formula; space group; method; remark; bulk modulus [GPa]; experiment
InScO₃; R3c; MACE-MPA-0 (machine-learned potential); -; 162; -
ordered AgBr₀.₂₅Cl₀.₇₅; Pm3̄m; DFT-PBE; -; 41; -
AlGa₅As₅Sb; P3m1; DFT-PBEsol; -; 65; -
zinc-blende GaAs; F-43m; PET-OMat-S (machine-learned potential); -; 59; bulk modulus 75 GPa (cubic)
Al₅Cu₃Ni₂; P4/mmm; DFT-PBE; -; 136; -
ZrHfN; Pmn2₁; PET-OMat-S (machine-learned potential); doubtful: the cell is unstable against strain in DFT; 175; -
Hg2Zn2Se2TeS; R3m; r2SCAN+D3(BJ); -; 56; -
3C-SiC; F-43m; DFT-PBEsol; -; 221; bulk modulus 225 GPa (zinc blende (3C, beta), quoted earlier experiment)
Ta₂N₂SeS; P4mm; DFT (r2SCAN); -; 206; -
GaIn₂AsP₂; Cc; DFT-PBEsol; -; 68; -
scandium oxide; R3̄c; r2SCAN+rVV10; -; 193; Sc2O3 (Ia-3): bulk modulus 189 GPa (powder, equation of state)
LuYO₃; R3c; MACE-MPA-0 (machine-learned potential); -; 146; -